Calculated properties

[PET-OMat-S (machine-learned potential)] Mo₂TiN₃ (P3̄m1): isotropic shear modulus μ (Hill approximation) = 192.3 GPa, Hill Young's modulus EH = 478.8 GPa, stiffness matrix element C11 = 492.3 GPa, stiffness matrix element C12 = 170.9 GPa, stiffness matrix element C13 = 215.2 GPa, stiffness matrix element C33 = 673.4 GPa
[DFT-PBE] rock-salt BaS (Fm-3m): orientationally averaged electronic relative permittivity εr,∞ = 4.807 [experimental value: electronic permittivity 4.64 (rock-salt)]
[PBE+U] KFeS2O8 (C2/m): E_f = -2.00 eV atom⁻¹ [experimental value: formation enthalpy -2042 kJ/mol (powder, 298 K, high-temperature oxide melt drop solution calorimetry)]
[DFT-PBE] SnMg₃O (Pm3̄m): isotropic shear modulus μ (Hill approximation) = 44.84 GPa, Hill Young's modulus EH = 110.7 GPa, stiffness matrix element C11 = 122.4 GPa, stiffness matrix element C12 = 43.25 GPa, stiffness matrix element C44 = 48.75 GPa
[DFT-PBEsol] B2 GaCo (Pm3̄m), +0.8% strain applied along the [111] axis: cell volume per atom = 11.7 Å³ per atom [experimental value: unstrained GaCo (Pm-3m): volume 11.92 Å³/atom (diffraction)]
[DFT-PBEsol] ordered Mg₀.₅Zn₀.₅SiAs₂ (I4̄), -3.6% strain applied along the [110] axis (remark: doubtful): electron effective mass m* = 0.18 mₑ
[DFT-r2SCAN] TiMoC2 (P4/mmm): density of electronic states g(E) within roughly 0.2 eV on either side of the Fermi level = 0.398 states/eV per atom, average vF = 6.446 10⁵ m/s, isotropic shear modulus μ (Hill approximation) = 221.2 GPa, Hill Young's modulus EH = 536.5 GPa, stiffness matrix element C11 = 597.8 GPa, stiffness matrix element C12 = 201.2 GPa
[HSE06@PBE] LiAgIn2Se4 (I-4): calculated smallest direct gap = 1.688 eV
[DFT-PBEsol] delta′-NbN, starting from the P63/mmc structure: density of electronic states g(E) within roughly 0.2 eV on either side of the Fermi level = 0.206 states/eV per atom, average vF = 4.716 10⁵ m/s, isotropic shear modulus μ (Hill approximation) = 209.7 GPa, Hill Young's modulus EH = 522.5 GPa, stiffness matrix element C11 = 616.5 GPa, stiffness matrix element C12 = 230.2 GPa [experimental value: NbN (hexagonal): Young's modulus 480 GPa; NbN (phase not stated): shear modulus 156 GPa (isotropic average)]
[PBE+D4] Al₄NPAs₂ (I4̄): cell volume per atom = 18.2 Å³ per atom
[DFT-PBEsol] stishovite (SiO2) (P42/mnm), at 4 GPa: calculated smallest direct gap = 5.589 eV [experimental value: SiO2 (P42/mnm) at ambient pressure: optical gap 8.75 eV (single crystal, 290 K, optical absorption threshold)]
[MACE-MPA-0 (machine-learned potential)] rutile TiO₂: stiffness matrix element C44 = 109.0 GPa, VRH Poisson's ratio = 0.278, longitudinal acoustic velocity (polycrystalline average) = 9.019 km s⁻¹, shear sound speed (polycrystalline) = 5.003 km s⁻¹, elastic-constant Debye temperature TD = 753.4 K [experimental value: C44 123.9 GPa (rutile, single crystal), Poisson's ratio 0.28 (296 K, purity 99.6%, sample density 4.01 g/cm3), longitudinal speed of sound 9.27 km/s (rutile, polycrystal), transverse speed of sound 5.04 km/s (rutile), Debye temperature 760 K (rutile)]
[DFT-r2SCAN] MoAlN₂ (P3̄m1), keeping the VMoN₂ lattice: lowest optical phonon frequency at Γ (imaginary shown as negative) = 221.4 cm⁻¹
[DFT (LDA)] BAs (P6̄m2): isotropic shear modulus μ (Hill approximation) = 41.02 GPa, Hill Young's modulus EH = 101.5 GPa, stiffness matrix element C11 = 363.7 GPa, stiffness matrix element C12 = 112.4 GPa, stiffness matrix element C13 = 0.72 GPa [experimental value: BAs (cubic, F-43m): Young's modulus 388 GPa (single crystal); BAs (zinc blende, F-43m): shear modulus 128 GPa (single crystal, from measured elastic constants)]
[DFT-r2SCAN] Ru3Co5Si8 (Cm): calculated electronic band gap = 0.00 eV
[DFT-PBEsol] Ag₃KSe₂ (C2/m), under biaxial strain of +0.8% in the (010) plane: cell volume per atom = 23.3 Å³ per atom [experimental value: unstrained Ag3KSe2 (C2/m): volume 23.98 Å³/atom (diffraction)]
[PET-OMat-S (machine-learned potential)] CoNiSn2 (P4/mmm): stiffness matrix element C44 = 6.18 GPa, VRH Poisson's ratio = 0.463, longitudinal acoustic velocity (polycrystalline average) = 3.536 km s⁻¹, shear sound speed (polycrystalline) = 0.933 km s⁻¹, elastic-constant Debye temperature TD = 125.9 K
[GFN1-xTB (tight binding)] TiSi2N4 (R3m) (remark: doubtful): electron effective mass m* = 4.54 mₑ
[PET-OMat-S (machine-learned potential)] beta-GaN: isotropic shear modulus μ (Hill approximation) = 106.0 GPa, Hill Young's modulus EH = 261.9 GPa, stiffness matrix element C11 = 252.9 GPa, stiffness matrix element C12 = 121.8 GPa, stiffness matrix element C44 = 146.2 GPa, VRH Poisson's ratio = 0.236 [experimental value: C11 285 GPa (4.7 K, picosecond acoustics); GaN (F-43m): Young's modulus 293 GPa (film, Berkovich nanoindentation), C12 149 GPa (film, 515 nm, 295 K, surface Brillouin scattering), C44 157.7 GPa (film, 515 nm, 295 K, surface Brillouin scattering); GaN (P63mc): Poisson's ratio 0.183 (298 K); GaN (wurtzite, P63mc): shear modulus 121 GPa (single crystal, indentation)]
[rev-vdW-DF2] h-BN (P6₃/mmc), under biaxial strain of +1.5% in the (0001) plane, other dimensions fixed: mean nearest-neighbor separation = 1.471 angstrom, shortest N nearest-neighbour distance = 1.471 angstrom, largest N–ligand distance in the first coordination shell = 1.471 angstrom
[DFT-PBEsol] AlGa₂N₃ (P3m1), P3m1 site ordering, fraction of unlike pairs = 17%: lattice parameter a = 3.158 angstrom, cell length c = 15.37 angstrom, crystal density = 5.215 g/cm³, mean nearest-neighbor separation = 1.920 angstrom
[PET-MAD-S 1.6 (machine-learned potential)] SiGe5P8 (Pm): cell volume per atom = 22.9 Å³ per atom
[PET-OMat-S+D3(BJ) (machine-learned potential)] Zn₃SSe₂ (P3m1): cell volume per atom = 21.6 Å³ per atom
[DFT-r2SCAN] cubic ZrBaO₃, Amm2 starting geometry: E − E(Pm3̄m) = 0.00 meV/atom
[PET-OMAD-S (machine-learned potential)] GeSe, sheet, +4.8% uniaxial strain along a shortest lattice vector, other dimensions held: lowest optical phonon frequency at Γ (imaginary shown as negative) = 70.04 cm⁻¹
[PBE+D3(BJ)] AsSbSTe₂ (R3m), under 1 GPa pressure: lowest optical phonon frequency at Γ (imaginary shown as negative) = 50.81 cm⁻¹
[rev-vdW-DF2] MoMnAs₂Cl₂ (Cm), under biaxial strain of +1.6% in the (001) plane: largest As–ligand distance in the first coordination shell = 2.618 angstrom, strain along the (001) plane normal = -2.345 %
[HSE06@PBE] InLiS₂ (R3m): calculated electronic band gap = 1.63 eV [experimental value: InLiS2 (orthorhombic wurtzite-type (beta-NaFeO2 type), Pna21): band gap 3.57 eV (single crystal, 300 K, optical absorption edge)]
[r2SCAN+rVV10] Co₂RhRu (Cmmm), under biaxial strain of +1.6% in the (001) plane, other dimensions fixed: magnetic moment per atom = 1.61 μB/atom
[DFT (LDA)] NiPtSi (I4̄m2): density of electronic states g(E) within roughly 0.2 eV on either side of the Fermi level = 0.508 states/eV per atom, average vF = 5.741 10⁵ m/s
[TPSS] AuBr, sheet: calculated smallest direct gap = 2.121 eV
[DFT-PBEsol] L10 PdFe, under 5 GPa pressure: density of electronic states g(E) within roughly 0.2 eV on either side of the Fermi level = 0.604 states/eV per atom, average vF = 4.794 10⁵ m/s, spin polarisation near the Fermi level = -56.78 %, maximum local spin moment = 2.837 Bohr magnetons [experimental value: PdFe (P4/mmm) at ambient pressure: ordered moment 3.01 μB (for Fe, extrapolated from room temperature to 0 K, by neutron diffraction)]